DFT results

Sc2Ge2Te5 (P-3m1)
functional: rev-vdW-DF2
electron effective mass: 0.50 electron masses

Sc3InAl2N6 (Cm)
functional: r2SCAN+D3(BJ)
remark: doubtful: it includes the strain energy of another functional's geometry
formation energy: -1.53 eV per atom

ordered CdS0.25Se0.75 (Cm)
functional: mBJ
theoretical smallest direct gap: 2.007 eV

Co4Pd (Cmcm)
functional: SevenNet-l3i5 (machine-learned potential)
volume: 12.1 Å³ per atom

Ti2TaVS8 (Cmm2)
functional: PBE
remark: doubtful: it includes the strain energy of another functional's geometry
formation energy: -0.98 eV per atom

Cd2GeSiN4 (P2_1)
functional: PBE
remark: doubtful: it includes the strain energy of another functional's geometry
formation energy: -0.21 eV per atom

ZrTi3S8 (C222), -1.5% biaxial strain in the (001) plane, other dimensions held
functional: r2SCAN
density of states within about 0.4 eV of the Fermi level: 0.145 states/eV per atom
energy relative to the unstrained cell: 4.309 meV/atom
mean in-plane stress, positive in tension: -1.981 GPa

rock-salt ScBi (Fm-3m), +0.5% uniaxial strain along [111]
functional: r2SCAN
density of states within about 0.2 eV of the Fermi level: 0.153 states/eV per atom
mean Fermi velocity: 6.297 10⁵ m/s
energy relative to the unstrained cell: -0.070 meV/atom
uniaxial stress, positive in tension: 0.316 GPa

ordered Ge0.7Si0.3 (R3m), at 0.5 GPa
functional: GFN1-xTB (tight binding)
remark: doubtful: the gap is so narrow that the bands may be inverted
electron effective mass: 0.31 electron masses

MoTe2, sheet
functional: PBE
electron affinity: 3.82 eV

La3Pt (P63/mmc)
functional: PET-OMat-S (machine-learned potential)
remark: without LO-TO splitting
highest zone-center phonon: 128 cm⁻¹

SnTiN2 (R-3m), at 15 GPa
functional: PBEsol
density of states within about 0.2 eV of the Fermi level: 0.173 states/eV per atom
mean Fermi velocity: 2.765 10⁵ m/s

ReSSe (R3m)
functional: optB88-vdW
formation energy: -0.27 eV per atom

fluorite-type PtAl2 (Fm-3m), -1% biaxial strain in the (001) plane
functional: r2SCAN
density of states within about 0.2 eV of the Fermi level: 0.378 states/eV per atom
mean Fermi velocity: 10.32 10⁵ m/s

SnGeSi2O8 (Pmmm)
functional: PBE+D3
volume: 9.7 Å³ per atom

Tl8C4Te2SeS (R3m), +2% biaxial strain in the (11-20) plane
functional: HSE06
remark: doubtful: the step to a band edge, which was taken from another method's bands, may not hold here
theoretical band gap: 0.00 eV

Nb3Mo3CoAg (R3), +0.75% biaxial strain in the (0001) plane
functional: PBE
strain normal to the (0001) plane: -0.914 %

Ga2SiTe (P3m1), +2% biaxial strain in the (0001) plane
functional: PBE+D4
volume: 26.2 Å³ per atom

MgSnSiO5 (Amm2)
functional: r2SCAN+SOC
remark: doubtful
hole mass (harmonic mean over directions): 2.701 m_e

double perovskite Sr2ZnWO6 (P2_1/c), +1.5% biaxial strain in the (001) plane
functional: PET-OMat-S (machine-learned potential)
energy relative to the unstrained cell: 2.554 meV/atom
mean in-plane stress, positive in tension: 2.034 GPa

CoAgAl (P3m1)
functional: SevenNet-0 (machine-learned potential)
elastic constant C44: 20.77 GPa
Poisson's ratio (Hill average): 0.409
longitudinal speed of sound in a polycrystal: 4.649 km/s
transverse speed of sound in a polycrystal: 1.821 km/s
elastic Debye temperature: 254.3 K

Ga5AlN6 (P31m), +2% uniaxial strain along [11-20], other dimensions held
functional: GFN1-xTB (tight binding)
energy relative to the unstrained cell: 2.759 meV/atom
uniaxial stress, positive in tension: 3.362 GPa

VSe2, nanosheet, +0.5% biaxial strain in its plane
functional: PBEsol
remark: not the ground state
work function: 5.05 eV

YSc2AlN4 (P4/mmm)
functional: LDA
remark: doubtful
shear modulus (Hill average): 149.0 GPa
Young's modulus (Hill average): 359.9 GPa
elastic constant C11: 392.1 GPa
elastic constant C12: 89.71 GPa
elastic constant C13: 114.0 GPa
elastic constant C33: 430.1 GPa

TiO2 (Fd-3m)
functional: GFN1-xTB (tight binding)
theoretical smallest direct gap: 3.167 eV
experiment: TiO2 (anatase, I41/amd): smallest direct gap 3.5 eV

demicheleite-(Br) (BiSBr) (Pnma)
functional: CHGNet 0.3.0+D3(BJ) (machine-learned potential)
remark: doubtful: it relaxed to a cell whose proportions differ from the given one's by over 8%
lowest optical phonon at the zone centre (negative if imaginary): 25.32 cm⁻¹

La2NiSiS6 (P4/mmm), at 15 GPa
functional: r2SCAN
volume: 17.0 Å³ per atom

CuAu-ordered Ga0.5Al0.5N (P-4m2), -1% biaxial strain in the (110) plane
functional: PBE
energy relative to the unstrained cell: 1.926 meV/atom
mean in-plane stress, positive in tension: -2.724 GPa

WMo5 (C2/m), +3% biaxial strain in the (100) plane
functional: PBEsol
volume: 15.9 Å³ per atom

hcp Co (P63/mmc), -4.5% biaxial strain in the (0001) plane, other dimensions held
functional: PBE
magnetic moment: 1.54 μB per atom
experiment: unstrained Co (P63/mmc): saturation moment per atom 1.715 μB (single crystal, Magnetic balance from -183 degC up)

PbCaZrSnO6 (F-43m)
functional: PBEsol
remark: doubtful: it includes the strain energy of another functional's geometry
formation energy: -2.39 eV per atom

Fe3NiP (Pm-3m)
functional: PET-OMat-S (machine-learned potential)
elastic constant C11: 260.5 GPa
elastic constant C12: 9.27 GPa
elastic constant C44: -14.10 GPa